Calculated properties

At the Boltzmann equation in r2SCAN level, NdCu₂BS₄ in P3₁21, trigonal (temperature: 300) shows a mean phonon thermal conductivity at 300 K calculated with the r2SCAN functional of 2.4 W/m·K, a lowest principal lattice thermal conductivity at 300 K from the phonon Boltzmann equation with r2SCAN force constants of 2.30 W/m·K, a highest-to-lowest directional ratio of lattice thermal conductivity κ_l at 300 K obtained by solving the BTE with r2SCAN force constants of 1.07, an average frequency-normalised phonon broadening at 300 K at the r2SCAN level of 3.1 % and a Wigner coherence term as a fraction of the total lattice thermal conductivity at 300 K (r2SCAN, Boltzmann transport) of 10.26 %.
At the Boltzmann equation in r2SCAN level, Zn16SnP12 in C2/c (temperature: 300) shows a mean phonon thermal conductivity at 300 K calculated with the r2SCAN functional of 0.90 W/m·K, a lowest principal lattice thermal conductivity at 300 K from the phonon Boltzmann equation with r2SCAN force constants of 0.68 W/m·K, a highest-to-lowest directional ratio of lattice thermal conductivity κ_l at 300 K obtained by solving the BTE with r2SCAN force constants of 1.56, an average frequency-normalised phonon linewidth at 300 K (Boltzmann transport, r2SCAN) of 4.58 % and a Wigner coherence term as a fraction of the total lattice thermal conductivity at 300 K (r2SCAN, Boltzmann transport) of 48.29 %.
At the Boltzmann equation in r2SCAN level, Cs₂HgCd₂Te₃S in C2, monoclinic (temperature: 300) shows a mean phonon thermal conductivity at 300 K calculated with the r2SCAN functional of 0.28 W/m·K, a lowest principal lattice thermal conductivity at 300 K from the phonon Boltzmann equation with r2SCAN force constants of 0.21 W/m·K, a highest-to-lowest directional ratio of lattice thermal conductivity κ_l at 300 K obtained by solving the BTE with r2SCAN force constants of 1.68, an average frequency-normalised phonon linewidth at 300 K (Boltzmann transport, r2SCAN) of 7.06 % and a Wigner coherence term as a fraction of the total lattice thermal conductivity at 300 K (r2SCAN, Boltzmann transport) of 41.06 %.
According to Boltzmann equation in r2SCAN, PdPt₃S₄ in P4₂/m, tetragonal (temperature: 300) has a mean phonon thermal conductivity at 300 K calculated with the r2SCAN functional of 26.9 W/m·K, a lowest principal lattice thermal conductivity at 300 K from the phonon Boltzmann equation with r2SCAN force constants of 24.15 W/m·K, a highest-to-lowest directional ratio of lattice thermal conductivity κ_l at 300 K obtained by solving the BTE with r2SCAN force constants of 1.17, an average frequency-normalised phonon linewidth at 300 K (Boltzmann transport, r2SCAN) of 0.19 % and a Wigner coherence term as a fraction of the total lattice thermal conductivity at 300 K (r2SCAN, Boltzmann transport) of 0.43 %.
According to Boltzmann equation in r2SCAN, CsAlS₂ in C2/c, monoclinic (temperature: 300) has a mean phonon thermal conductivity at 300 K calculated with the r2SCAN functional of 2.55 W/m·K, a lowest principal lattice thermal conductivity at 300 K from the phonon Boltzmann equation with r2SCAN force constants of 0.50 W/m·K, a highest-to-lowest directional ratio of lattice thermal conductivity κ_l at 300 K obtained by solving the BTE with r2SCAN force constants of 13.07, an average frequency-normalised phonon linewidth at 300 K (Boltzmann transport, r2SCAN) of 3.90 % and a Wigner coherence term as a fraction of the total lattice thermal conductivity at 300 K (r2SCAN, Boltzmann transport) of 6.00 %.
According to Boltzmann equation in r2SCAN, In₂ThO₄ in P4/mmm, tetragonal (temperature: 300) has a mean phonon thermal conductivity at 300 K calculated with the r2SCAN functional of 12.3 W/m·K, a lowest principal lattice thermal conductivity at 300 K from the phonon Boltzmann equation with r2SCAN force constants of 9.75 W/m·K, a highest-to-lowest directional ratio of lattice thermal conductivity κ_l at 300 K obtained by solving the BTE with r2SCAN force constants of 1.39, an average frequency-normalised phonon linewidth at 300 K (Boltzmann transport, r2SCAN) of 2.92 % and a Wigner coherence term as a fraction of the total lattice thermal conductivity at 300 K (r2SCAN, Boltzmann transport) of 2.12 %.
According to Boltzmann equation in r2SCAN, Mg₃MoN₄ in I4̄2m, tetragonal (temperature: 300) has a mean phonon thermal conductivity at 300 K calculated with the r2SCAN functional of 42.3 W/m·K, a lowest principal lattice thermal conductivity at 300 K from the phonon Boltzmann equation with r2SCAN force constants of 40.93 W/m·K, a highest-to-lowest directional ratio of lattice thermal conductivity κ_l at 300 K obtained by solving the BTE with r2SCAN force constants of 1.05, an average frequency-normalised phonon linewidth at 300 K (Boltzmann transport, r2SCAN) of 0.48 % and a Wigner coherence term as a fraction of the total lattice thermal conductivity at 300 K (r2SCAN, Boltzmann transport) of 0.46 %.
At the Boltzmann equation in r2SCAN level, aluminum antimonate in Cmmm, orthorhombic (temperature: 300) shows a mean phonon thermal conductivity at 300 K calculated with the r2SCAN functional of 44.2 W/m·K, a lowest principal lattice thermal conductivity at 300 K from the phonon Boltzmann equation with r2SCAN force constants of 28.42 W/m·K, a highest-to-lowest directional ratio of lattice thermal conductivity κ_l at 300 K obtained by solving the BTE with r2SCAN force constants of 2.04, an average frequency-normalised phonon linewidth at 300 K (Boltzmann transport, r2SCAN) of 0.76 % and a Wigner coherence term as a fraction of the total lattice thermal conductivity at 300 K (r2SCAN, Boltzmann transport) of 0.60 %.
According to Boltzmann equation in r2SCAN, Mg₂AlSbN₄ in Pmn2₁, orthorhombic (temperature: 300) has a mean phonon thermal conductivity at 300 K calculated with the r2SCAN functional of 56.3 W/m·K, a lowest principal lattice thermal conductivity at 300 K from the phonon Boltzmann equation with r2SCAN force constants of 47.14 W/m·K, a highest-to-lowest directional ratio of lattice thermal conductivity κ_l at 300 K obtained by solving the BTE with r2SCAN force constants of 1.30, an average frequency-normalised phonon linewidth at 300 K (Boltzmann transport, r2SCAN) of 0.36 % and a Wigner coherence term as a fraction of the total lattice thermal conductivity at 300 K (r2SCAN, Boltzmann transport) of 0.32 %.
According to Boltzmann equation in r2SCAN, MgPdF6 in R-3 (temperature: 300) has a mean phonon thermal conductivity at 300 K calculated with the r2SCAN functional of 10.3 W/m·K, a lowest principal lattice thermal conductivity at 300 K from the phonon Boltzmann equation with r2SCAN force constants of 9.01 W/m·K, a highest-to-lowest directional ratio of lattice thermal conductivity κ_l at 300 K obtained by solving the BTE with r2SCAN force constants of 1.44, an average frequency-normalised phonon linewidth at 300 K (Boltzmann transport, r2SCAN) of 1.81 % and a Wigner coherence term as a fraction of the total lattice thermal conductivity at 300 K (r2SCAN, Boltzmann transport) of 3.06 %.
At the Boltzmann equation in r2SCAN level, delafossite AuAlO₂ in R3̄m, rhombohedral (temperature: 300) shows a mean phonon thermal conductivity at 300 K calculated with the r2SCAN functional of 38.2 W/m·K, a lowest principal lattice thermal conductivity at 300 K from the phonon Boltzmann equation with r2SCAN force constants of 34.64 W/m·K, a highest-to-lowest directional ratio of lattice thermal conductivity κ_l at 300 K obtained by solving the BTE with r2SCAN force constants of 1.15, an average frequency-normalised phonon linewidth at 300 K (Boltzmann transport, r2SCAN) of 0.79 % and a Wigner coherence term as a fraction of the total lattice thermal conductivity at 300 K (r2SCAN, Boltzmann transport) of 0.39 %.
According to Boltzmann equation in r2SCAN, aluminum titanate in Pnma, orthorhombic (temperature: 300) has a mean phonon thermal conductivity at 300 K calculated with the r2SCAN functional of 13.2 W/m·K, a lowest principal lattice thermal conductivity at 300 K from the phonon Boltzmann equation with r2SCAN force constants of 12.34 W/m·K, an average frequency-normalised phonon linewidth at 300 K (Boltzmann transport, r2SCAN) of 2.20 % and a Wigner coherence term as a fraction of the total lattice thermal conductivity at 300 K (r2SCAN, Boltzmann transport) of 7.00 %. In the lab, Al2TiO5 (orthorhombic, Cmcm) shows a thermal conductivity of 2 W/(m K) (ceramic, 293 K).
At the Boltzmann equation in r2SCAN level, Na₄MoO₅ in P2₁/c, monoclinic (temperature: 300) shows a mean phonon thermal conductivity at 300 K calculated with the r2SCAN functional of 2.16 W/m·K, a lowest principal lattice thermal conductivity at 300 K from the phonon Boltzmann equation with r2SCAN force constants of 1.70 W/m·K, a highest-to-lowest directional ratio of lattice thermal conductivity κ_l at 300 K obtained by solving the BTE with r2SCAN force constants of 1.42, an average frequency-normalised phonon broadening at 300 K at the r2SCAN level of 3.8 % and a Wigner coherence term as a fraction of the total lattice thermal conductivity at 300 K (r2SCAN, Boltzmann transport) of 24.94 %.
At the Boltzmann equation in r2SCAN level, YNiSb in P6₃mc, hexagonal (temperature: 300) shows a mean phonon thermal conductivity at 300 K calculated with the r2SCAN functional of 3.56 W/m·K, a lowest principal lattice thermal conductivity at 300 K from the phonon Boltzmann equation with r2SCAN force constants of 3.32 W/m·K, a highest-to-lowest directional ratio of lattice thermal conductivity κ_l at 300 K obtained by solving the BTE with r2SCAN force constants of 1.11, an average frequency-normalised phonon linewidth at 300 K (Boltzmann transport, r2SCAN) of 0.92 % and a Wigner coherence term as a fraction of the total lattice thermal conductivity at 300 K (r2SCAN, Boltzmann transport) of 7.84 %. In experiments on YNiSb (F-43m), the thermal conductivity is 2.3 W/(m K) (300 K, lattice part).
According to Boltzmann equation in r2SCAN, AlWO₄ in C2/m, monoclinic (temperature: 300) has a mean phonon thermal conductivity at 300 K calculated with the r2SCAN functional of 33.9 W/m·K, a lowest principal lattice thermal conductivity at 300 K from the phonon Boltzmann equation with r2SCAN force constants of 19.58 W/m·K, a highest-to-lowest directional ratio of lattice thermal conductivity κ_l at 300 K obtained by solving the BTE with r2SCAN force constants of 2.41, an average frequency-normalised phonon linewidth at 300 K (Boltzmann transport, r2SCAN) of 0.87 % and a Wigner coherence term as a fraction of the total lattice thermal conductivity at 300 K (r2SCAN, Boltzmann transport) of 1.39 %.
At the Boltzmann equation in r2SCAN level, LaNiBi in F4̄3m, cubic (temperature: 300) shows a mean phonon thermal conductivity at 300 K calculated with the r2SCAN functional of 3.4 W/m·K, a lowest principal lattice thermal conductivity at 300 K from the phonon Boltzmann equation with r2SCAN force constants of 3.40 W/m·K, a highest-to-lowest directional ratio of lattice thermal conductivity κ_l at 300 K obtained by solving the BTE with r2SCAN force constants of 1.00, an average frequency-normalised phonon linewidth at 300 K (Boltzmann transport, r2SCAN) of 2.00 % and a Wigner coherence term as a fraction of the total lattice thermal conductivity at 300 K (r2SCAN, Boltzmann transport) of 3.01 %.
At the Boltzmann equation in r2SCAN level, K₄Zn₇Sn₆Sb₁₀ in R3c, rhombohedral (temperature: 300) shows a mean phonon thermal conductivity at 300 K calculated with the r2SCAN functional of 0.47 W/m·K, a lowest principal lattice thermal conductivity at 300 K from the phonon Boltzmann equation with r2SCAN force constants of 0.47 W/m·K, a highest-to-lowest directional ratio of lattice thermal conductivity κ_l at 300 K obtained by solving the BTE with r2SCAN force constants of 1.01, an average frequency-normalised phonon linewidth at 300 K (Boltzmann transport, r2SCAN) of 6.40 % and a Wigner coherence term as a fraction of the total lattice thermal conductivity at 300 K (r2SCAN, Boltzmann transport) of 31.00 %.
At the Boltzmann equation in r2SCAN level, GaIrTeO₆ in P4₂nm, tetragonal (temperature: 300) (remark: without scattering by electrons) shows a mean phonon thermal conductivity at 300 K calculated with the r2SCAN functional of 22.5 W/m·K, a lowest principal lattice thermal conductivity at 300 K from the phonon Boltzmann equation with r2SCAN force constants of 20.44 W/m·K and a highest-to-lowest directional ratio of lattice thermal conductivity κ_l at 300 K obtained by solving the BTE with r2SCAN force constants of 1.31.
According to Boltzmann equation in r2SCAN, PbBi₆O₁₂ in P1̄, triclinic (temperature: 300) has a mean phonon thermal conductivity at 300 K calculated with the r2SCAN functional of 1.17 W/m·K, a lowest principal lattice thermal conductivity at 300 K from the phonon Boltzmann equation with r2SCAN force constants of 1.00 W/m·K, a highest-to-lowest directional ratio of lattice thermal conductivity κ_l at 300 K obtained by solving the BTE with r2SCAN force constants of 1.37, an average frequency-normalised phonon linewidth at 300 K (Boltzmann transport, r2SCAN) of 6.52 % and a Wigner coherence term as a fraction of the total lattice thermal conductivity at 300 K (r2SCAN, Boltzmann transport) of 51.66 %.
At the Boltzmann equation in r2SCAN level, Li₃Nb₃MoRu₄Ge₄ in R3m, rhombohedral (temperature: 300) shows a mean phonon thermal conductivity at 300 K calculated with the r2SCAN functional of 18.1 W/m·K, a lowest principal lattice thermal conductivity at 300 K from the phonon Boltzmann equation with r2SCAN force constants of 14.63 W/m·K, a highest-to-lowest directional ratio of lattice thermal conductivity κ_l at 300 K obtained by solving the BTE with r2SCAN force constants of 1.35, an average frequency-normalised phonon linewidth at 300 K (Boltzmann transport, r2SCAN) of 0.31 % and a Wigner coherence term as a fraction of the total lattice thermal conductivity at 300 K (r2SCAN, Boltzmann transport) of 1.17 %.
At the Boltzmann equation in r2SCAN level, Sm₃O₄F in R3̄m, rhombohedral (temperature: 300) shows a mean phonon thermal conductivity at 300 K calculated with the r2SCAN functional of 3.67 W/m·K, a lowest principal lattice thermal conductivity at 300 K from the phonon Boltzmann equation with r2SCAN force constants of 2.78 W/m·K, a highest-to-lowest directional ratio of lattice thermal conductivity κ_l at 300 K obtained by solving the BTE with r2SCAN force constants of 1.48, an average frequency-normalised phonon broadening at 300 K at the r2SCAN level of 3.0 % and a Wigner coherence term as a fraction of the total lattice thermal conductivity at 300 K (r2SCAN, Boltzmann transport) of 11.91 %.
According to Boltzmann equation in r2SCAN, Be₂AsN₃ in Imm2, orthorhombic (temperature: 300) has a mean phonon thermal conductivity at 300 K calculated with the r2SCAN functional of 124.0 W/m·K, a lowest principal lattice thermal conductivity at 300 K from the phonon Boltzmann equation with r2SCAN force constants of 85.96 W/m·K, a highest-to-lowest directional ratio of lattice thermal conductivity κ_l at 300 K obtained by solving the BTE with r2SCAN force constants of 2.29, an average frequency-normalised phonon linewidth at 300 K (Boltzmann transport, r2SCAN) of 0.22 % and a Wigner coherence term as a fraction of the total lattice thermal conductivity at 300 K (r2SCAN, Boltzmann transport) of 0.10 %.
According to Boltzmann equation in r2SCAN, manganese carbodiimide in R3̄m, rhombohedral (temperature: 300) (remark: without scattering by spins) has a mean phonon thermal conductivity at 300 K calculated with the r2SCAN functional of 9.4 W/m·K, a lowest principal lattice thermal conductivity at 300 K from the phonon Boltzmann equation with r2SCAN force constants of 8.34 W/m·K and a highest-to-lowest directional ratio of lattice thermal conductivity κ_l at 300 K obtained by solving the BTE with r2SCAN force constants of 1.37.
At the Boltzmann equation in r2SCAN level, SnGe4Si5 in I-4 (temperature: 300) shows a mean phonon thermal conductivity at 300 K calculated with the r2SCAN functional of 32.8 W/m·K, a lowest principal lattice thermal conductivity at 300 K from the phonon Boltzmann equation with r2SCAN force constants of 32.28 W/m·K, a highest-to-lowest directional ratio of lattice thermal conductivity κ_l at 300 K obtained by solving the BTE with r2SCAN force constants of 1.03, an average frequency-normalised phonon linewidth at 300 K (Boltzmann transport, r2SCAN) of 0.38 % and a Wigner coherence term as a fraction of the total lattice thermal conductivity at 300 K (r2SCAN, Boltzmann transport) of 0.28 %.
According to Boltzmann equation in r2SCAN, CuBe₁₈BSe₁₆S₄ in P4̄2m, tetragonal (temperature: 300) has a mean phonon thermal conductivity at 300 K calculated with the r2SCAN functional of 31.8 W/m·K, a lowest principal lattice thermal conductivity at 300 K from the phonon Boltzmann equation with r2SCAN force constants of 20.77 W/m·K, a highest-to-lowest directional ratio of lattice thermal conductivity κ_l at 300 K obtained by solving the BTE with r2SCAN force constants of 1.80, an average frequency-normalised phonon linewidth at 300 K (Boltzmann transport, r2SCAN) of 0.37 % and a Wigner coherence term as a fraction of the total lattice thermal conductivity at 300 K (r2SCAN, Boltzmann transport) of 1.90 %.
According to Boltzmann equation in r2SCAN, Cs₃SrSiS₄Br in P2₁/c, monoclinic (temperature: 300) has a mean phonon thermal conductivity at 300 K calculated with the r2SCAN functional of 0.22 W/m·K, a lowest principal lattice thermal conductivity at 300 K from the phonon Boltzmann equation with r2SCAN force constants of 0.17 W/m·K, a highest-to-lowest directional ratio of lattice thermal conductivity κ_l at 300 K obtained by solving the BTE with r2SCAN force constants of 1.56, an average frequency-normalised phonon linewidth at 300 K (Boltzmann transport, r2SCAN) of 7.71 % and a Wigner coherence term as a fraction of the total lattice thermal conductivity at 300 K (r2SCAN, Boltzmann transport) of 63.95 %.
According to Boltzmann equation in r2SCAN, ZnBe2O3 in I-4m2 (temperature: 300) has a mean phonon thermal conductivity at 300 K calculated with the r2SCAN functional of 46.6 W/m·K, a lowest principal lattice thermal conductivity at 300 K from the phonon Boltzmann equation with r2SCAN force constants of 27.35 W/m·K, a highest-to-lowest directional ratio of lattice thermal conductivity κ_l at 300 K obtained by solving the BTE with r2SCAN force constants of 2.05, an average frequency-normalised phonon linewidth at 300 K (Boltzmann transport, r2SCAN) of 0.62 % and a Wigner coherence term as a fraction of the total lattice thermal conductivity at 300 K (r2SCAN, Boltzmann transport) of 0.41 %.
According to Boltzmann equation in r2SCAN, boron oxide in Imm2, orthorhombic (temperature: 300) has a mean phonon thermal conductivity at 300 K calculated with the r2SCAN functional of 140.4 W/m·K, a lowest principal lattice thermal conductivity at 300 K from the phonon Boltzmann equation with r2SCAN force constants of 100.53 W/m·K, a highest-to-lowest directional ratio of lattice thermal conductivity κ_l at 300 K obtained by solving the BTE with r2SCAN force constants of 1.98, an average frequency-normalised phonon linewidth at 300 K (Boltzmann transport, r2SCAN) of 0.38 % and a Wigner coherence term as a fraction of the total lattice thermal conductivity at 300 K (r2SCAN, Boltzmann transport) of 0.20 %. As measured, B2O3 (amorphous) has a thermal conductivity of 0.58 W/(m K) (300 K).
At the Boltzmann equation in r2SCAN level, ZnBe4Te4S in R3m (temperature: 300) shows a mean phonon thermal conductivity at 300 K calculated with the r2SCAN functional of 28.8 W/m·K, a lowest principal lattice thermal conductivity at 300 K from the phonon Boltzmann equation with r2SCAN force constants of 20.05 W/m·K, a highest-to-lowest directional ratio of lattice thermal conductivity κ_l at 300 K obtained by solving the BTE with r2SCAN force constants of 1.65, an average frequency-normalised phonon linewidth at 300 K (Boltzmann transport, r2SCAN) of 0.50 % and a Wigner coherence term as a fraction of the total lattice thermal conductivity at 300 K (r2SCAN, Boltzmann transport) of 0.00 %.
At the Boltzmann equation in r2SCAN level, AlAs in P63mc (temperature: 300) shows a mean phonon thermal conductivity at 300 K calculated with the r2SCAN functional of 77.2 W/m·K, a lowest principal lattice thermal conductivity at 300 K from the phonon Boltzmann equation with r2SCAN force constants of 68.09 W/m·K, a highest-to-lowest directional ratio of lattice thermal conductivity κ_l at 300 K obtained by solving the BTE with r2SCAN force constants of 1.20, an average frequency-normalised phonon linewidth at 300 K (Boltzmann transport, r2SCAN) of 0.28 % and a Wigner coherence term as a fraction of the total lattice thermal conductivity at 300 K (r2SCAN, Boltzmann transport) of 0.12 %. Experiment gives AlAs (zincblende, F-43m) a thermal conductivity of 0.91 W/(cm K) (300 K).
According to Boltzmann equation in r2SCAN, GaAlN2 in P3m1 (temperature: 300) has a mean phonon thermal conductivity at 300 K calculated with the r2SCAN functional of 186.9 W/m·K, a lowest principal lattice thermal conductivity at 300 K from the phonon Boltzmann equation with r2SCAN force constants of 134.41 W/m·K, a highest-to-lowest directional ratio of lattice thermal conductivity κ_l at 300 K obtained by solving the BTE with r2SCAN force constants of 1.59, an average frequency-normalised phonon linewidth at 300 K (Boltzmann transport, r2SCAN) of 0.31 % and a Wigner coherence term as a fraction of the total lattice thermal conductivity at 300 K (r2SCAN, Boltzmann transport) of 0.03 %.
According to Boltzmann equation in r2SCAN, PbThMo₁₀Re₂Se₆S₁₀ in P1̄, triclinic (temperature: 300) has a mean phonon thermal conductivity at 300 K calculated with the r2SCAN functional of 0.68 W/m·K, a lowest principal lattice thermal conductivity at 300 K from the phonon Boltzmann equation with r2SCAN force constants of 0.56 W/m·K, a highest-to-lowest directional ratio of lattice thermal conductivity κ_l at 300 K obtained by solving the BTE with r2SCAN force constants of 1.54, an average frequency-normalised phonon broadening at 300 K at the r2SCAN level of 2.1 % and a Wigner coherence term as a fraction of the total lattice thermal conductivity at 300 K (r2SCAN, Boltzmann transport) of 21.59 %.